Calculated properties

SbBAs2 [P-3m1, #164] by rev-vdW-DF2 → electronic DOS in a window of about ±0.2 eV centered on the Fermi energy 0.365 states/eV per atom
Hf2CSn MAX phase by DFT (PBE) → electronic DOS in a window of about ±0.2 eV centered on the Fermi energy 0.382 states/eV per atom
SrRuO3 [I4/mcm, #140], +1.5% equibiaxial strain in (001) by DFT (PBEsol) → electronic DOS in a window of about ±0.2 eV centered on the Fermi energy 0.646 states/eV per atom, spin polarization near EF -18.17 %, max. atomic spin moment ms 0.981 μB, energy relative to the unstrained structure 4.929 meV/atom, mean in-plane stress (negative in compression) 4.081 GPa [measured: unstrained SrRuO3 (Pnma): ordered moment 1.4 μB (for Ru, neutron powder diffraction)]
CuGeO2 [P4/nmm, #129] by PW91 → electronic DOS in a window of about ±0.2 eV centered on the Fermi energy 0.300 states/eV per atom
ReZn [Pm-3m, #221] by DFT (PBE) → electronic DOS in a window of about ±0.2 eV centered on the Fermi energy 0.864 states/eV per atom, mean Fermi velocity ⟨vF⟩ 5.565 10⁵ m/s
SiSn [Amm2] by r2SCAN meta-GGA → electronic DOS in a window of about ±0.2 eV centered on the Fermi energy 0.356 states/eV per atom
Fe3Pt2Ni3 [Pmmm, #47], +1% biaxial (010) strain at constant perpendicular cell length by DFT (PBE) → electronic DOS in a window of about ±0.2 eV centered on the Fermi energy 0.654 states/eV per atom, spin polarization near EF -48.18 %, max. atomic spin moment ms 2.973 μB
VTiCN [R3m, #160] by DFT (PBEsol) → electronic DOS in a window of about ±0.2 eV centered on the Fermi energy 0.409 states/eV per atom, mean Fermi velocity ⟨vF⟩ 4.402 10⁵ m/s